Calculated properties

Formula	Space group	System	observed	Theory	Remark	Result
TiNbO₄	I4̄m2	+1% [001] uniaxial strain	-	r2SCAN	-	cell volume per atom 12.4 Å³/atom
YZnAsO	P4/nmm	-	band gap = 1.9 eV (optical)	DD-PBE0	-	calculated energy band gap 1.78 eV
Ba₂HfSe₄	I4/mmm	-	-	PBEsol	-	enthalpy of formation -1.76 eV per atom
ZrPdAg	I4mm	-	-	HSE06	doubtful: it includes the strain energy of another functional's geometry	enthalpy of formation -0.55 eV per atom